Computed values

At the LDA level, Na2S (Fm-3m) (remark: without LO-TO splitting) shows a maximum zone-center phonon frequency (no LO-TO splitting) of 221 cm⁻¹.

In the lab, AlSb (F-43m) shows a highest zone-centre phonon of 319 cm⁻¹ (infrared reststrahlen reflectivity). According to PET-OMat-S (machine-learned potential), AlSb (remark: without LO-TO splitting) has a maximum zone-center phonon frequency (no LO-TO splitting) of 304 cm⁻¹.

According to PBE+D3(BJ), ScTaCl$_{8}$ (P2) (remark: without LO-TO splitting) has a maximum zone-center phonon frequency (no LO-TO splitting) of 406 cm⁻¹.

At the SevenNet-0 (machine-learned potential) level, SrNbO3 (Pm-3m) (remark: without LO-TO splitting) shows a maximum zone-center phonon frequency (no LO-TO splitting) of 555 cm⁻¹.

At the PBE level, Hg$_{3}$S$_{2}$Se (P3m1) (remark: without LO-TO splitting) shows a maximum zone-center phonon frequency (no LO-TO splitting) of 252 cm⁻¹.

At the MACE-MPA-0 (machine-learned potential) level, V$_{2}$CrAu (P4/mmm) (remark: doubtful: it relaxed to a cell whose proportions differ from the given one's by over 8%; without LO-TO splitting) shows a maximum zone-center phonon frequency (no LO-TO splitting) of 216 cm⁻¹.

According to PET-OMat-S (machine-learned potential), Hg5STe4 (I4/mmm) (remark: without LO-TO splitting) has a maximum zone-center phonon frequency (no LO-TO splitting) of 153 cm⁻¹.

At the PET-OMat-S (machine-learned potential) level, Ta2NbAl6 (C222) (remark: without LO-TO splitting) shows a maximum zone-center phonon frequency (no LO-TO splitting) of 336 cm⁻¹.

At the PET-OMat-S (machine-learned potential) level, LaPbGe (P-6m2) (remark: without LO-TO splitting) shows a maximum zone-center phonon frequency (no LO-TO splitting) of 152 cm⁻¹.

At the SevenNet-0 (machine-learned potential) level, SrAl2TiO6 (R32) (remark: without LO-TO splitting) shows a maximum zone-center phonon frequency (no LO-TO splitting) of 827 cm⁻¹.

At the PET-OMat-S+D3(BJ) (machine-learned potential) level, NaNdS$_{2}$ (R-3m) (under biaxial strain of -1% in the (0001) plane) (remark: without LO-TO splitting) shows a maximum zone-center phonon frequency (no LO-TO splitting) of 274 cm⁻¹.

According to PET-OMat-S (machine-learned potential), LiCrOS (P3m1) (remark: not the ground state; without LO-TO splitting) has a maximum zone-center phonon frequency (no LO-TO splitting) of 494 cm⁻¹.